DFT results

r²SCAN gives SnReF6 [Fm-3m, No. 225] a computed direct band gap of 2.71 eV.

HSE06 predicts that lithium aluminum diselenide [Pmc21, No. 26] has a computed direct band gap of 3.31 eV, a density of 3.44 g/cm3 and an energy above the lowest-energy combination of other phases of 11 meV atom⁻¹. Experimentally, LiAlSe2 (Pna21) has a band gap of 3.6 eV (powder, optical band gap).

r2SCAN+rVV10 predicts that Li4Cr2TcO7 [P1, No. 1] has a computed direct band gap of 1.86 eV.

r2SCAN+U predicts that Na5Co2F12 [P-1, No. 2] has a computed direct band gap of 1.21 eV.

r2SCAN0 predicts that aluminium orthoborate [C2/c, No. 15] has a computed direct band gap of 9.95 eV, a density of 3.81 g/cm3 and an energy above the lowest-energy combination of other phases of 41 meV atom⁻¹.

HSE06 gives lithium niobite [P63/mmc, No. 194] a computed direct band gap of 2.44 eV, a density of 5.81 g/cm3 and an energy above the lowest-energy combination of other phases of -118 meV atom⁻¹.

HSE06 gives CsBaYF6 [R3, No. 146] a computed direct band gap of 8.15 eV, a density of 3.07 g/cm3 and an energy above the lowest-energy combination of other phases of 80 meV atom⁻¹.

HSE06 gives Bi2Sb2Te3Se3 [R3m] a computed direct band gap of 0.54 eV.

HSE06 gives Cs2PdH4 [P42/mnm, No. 136] a computed direct band gap of 4.22 eV.

r²SCAN gives MgTiN2 [I41/amd, No. 141] (non-spin-polarized) a computed direct band gap of 0.12 eV.

HSE06 predicts that alpha-lithium aluminium oxide [R-3m, No. 166] has a computed direct band gap of 8.56 eV.

HSE06 gives RbAgCdTe2 [I-4m2, No. 119] a computed direct band gap of 1.73 eV.